Simulation summary

SevenNet-l3i5 (machine-learned potential) run on Pt4NiAl5 (space group P3m1) finished: C44 = 58.89 GPa, isotropic Poisson ratio (VRH) = 0.432
PBE+D3 run on CdZn3O4 (space group Cm), +2% biaxial strain in the (100) plane finished: CBM effective mass = 0.09 m_e
PET-OMat-S+D3(BJ) (machine-learned potential) run on CdZnSeTe (space group Pmm2) finished: softest optical mode frequency at q = 0 (negative if unstable) = 41.20 cm⁻¹
GGA-PBEsol run on Sr2PtO2S2 (space group I4/mmm) finished: mass density = 6.302 g/cm^3, mean nearest-neighbor separation = 2.340 Å, cell length a = 4.143 Å, lattice constant c = 14.32 Å, mean bond length between the Pt site and its 4 nearest neighbours = 2.071 Å
GGA-PBE run on Cu3Au-type Pt3Cd, on the lattice of Pt3Zn (remark: doubtful) finished: average band velocity magnitude at EF = 4.162 10⁵ m/s
r²SCAN run on Si3C5 (space group P-43m), -2.25% biaxial strain in the (001) plane finished: E_strain = 16.71 meV per atom, average in-plane stress (σxx + σyy)/2 (tensile > 0) = -13.34 GPa
CHGNet 0.3.0 (machine-learned potential) run on Fe3Ni2 (space group C2/m), -1.2% biaxial strain in the (100) plane finished: volume = 11.2 Å³/atom
r²SCAN run on rock-salt rubidium bromide (space group Fm-3m), at 4 GPa finished: calculated electronic band gap = 5.40 eV [expt.: RbBr (Fm-3m) at ambient pressure: optical gap = 6.6 eV (lowest absorption peak)]